DFT-PBEsol predicts that FeCo4Pt8 (space group C2/m, #12) (at 8 GPa) has a volume of 13.2 Å³ per atom. DSH predicts that Cs3SF (space group Pm-3m, #221) (remark: doubtful: the result may have an error that comes from the set-up or the analysis) has a median energy of the optical transitions of 8.658 eV. r2SCAN+SOC gives Ba4Zn2Al (space group R-3m) a computed band gap of 0.00 eV. DFT-r2SCAN predicts that La4Sc3InO12 (space group P-1, #2) (on the lattice of La4InGa3O12) has a mean distance to the nearest neighbour of 2.103 Å and a mean distance from the Sc site to its 6 nearest neighbours of 2.051 Å. SevenNet-l3i5 (machine-learned potential) predicts that Ta3Co4Ge4 (space group Immm, #71) has a lowest optical phonon at the zone centre (negative if imaginary) of 47.75 cm⁻¹. DFT-r2SCAN predicts that Ba3SrZn2O6 (space group C2) has a mean distance from the Zn site to its 4 nearest neighbours of 2.048 Å. N12-SX predicts that PbBi2Te2Se2 (space group P2/m, #10) (+3% uniaxial strain along [100]) has a computed band gap of 0.82 eV. OFR2 gives WIr5 (space group Amm2, #38) a computed band gap of 0.00 eV. rev-vdW-DF2 predicts that Sr3Ta2TiO9 (space group P-3m1) has a volume of 12.9 Å³ per atom. DFT-HSE06 predicts that Ca2V3O8 (space group C2/m, #12) (-1.5% biaxial strain in the (001) plane) has a computed band gap of 2.40 eV. EAM (force field) gives Pt3Cu4 (space group R3m, #160) (+1.5% biaxial strain in the (10-10) plane) a volume of 13.2 Å³ per atom. DFT-r2SCAN predicts that HgZn3S3Te (space group R3m) (-1.6% biaxial strain in the (0001) plane) has a lattice constant a of 3.917 Å, a lattice constant c of 40.71 Å, a density of 5.714 g/cm³, a mean distance to the nearest neighbour of 2.402 Å, a shortest distance from Zn to its first shell of neighbours of 2.333 Å and a longest distance from Zn to its first shell of neighbours of 2.638 Å. optB86b-vdW gives C2H6N10O2 (space group P-1, #2) (-2% biaxial strain in the (001) plane) a computed smallest direct gap of 3.399 eV. DFT-HSE06 predicts that MgMoN2 (space group P63/mmc) (+1% uniaxial strain along [11-20]) has a mean transverse strain of -0.193 %. r2SCAN+rVV10 predicts that C19H14F6N2 (space group P-1, #2) (at 1.5 GPa) (remark: doubtful) has a mean electron effective mass of 9.05 electron masses. DFT-PBEsol predicts that Sr2Co2CP2 (space group C2/m) has a formation energy of -0.63 eV per atom. PET-MAD-S 1.6 (machine-learned potential) gives KBrCl6 (space group C2/m, #12) (+3% shear strain between [100] and [010]) an energy relative to the unstrained cell of 0.284 meV/atom and a shear stress of 0.090 GPa. DFT-r2SCAN gives CoTi3Cu4 (space group P4mm, #99) (+5.4% shear strain between [110] and [001]) a mean distance to the nearest neighbour of 2.533 Å, a shortest distance from Ti to its first shell of neighbours of 2.568 Å and a longest distance from Ti to its first shell of neighbours of 2.941 Å. DFT-HSE06 gives MgZnPb (space group P63/mmc, #194) (remark: without LO-TO splitting) a highest zone-center phonon frequency of 230 cm⁻¹. DFT-r2SCAN gives Zr4CrN5 (space group R-3m, #166) (remark: doubtful: two programs disagree under PBEsol) a lattice constant c of 38.65 Å. DFT-r2SCAN gives Cr5W4 (space group P-3m1, #164) a density of 13.66 g/cm³, a mean distance to the nearest neighbour of 2.559 Å, a lattice constant a of 4.238 Å, a lattice constant c of 7.777 Å and a mean distance from the Cr site to its 8 nearest neighbours of 2.588 Å. AM05 predicts that Mg2CdBN3 (space group P63/mmc, #194) (remark: without LO-TO splitting) has a highest zone-center phonon frequency of 1771 cm⁻¹. DFT-r2SCAN gives Bi2Se3 (space group P21/m) a volume of 31.9 Å³ per atom. In the lab, Bi2Se3 (R-3m) shows a volume of 28.38 Å³/atom (diffraction). SCAN predicts that MnNiGa4 (space group P4/mmm, #123) has a computed band gap of 0.00 eV.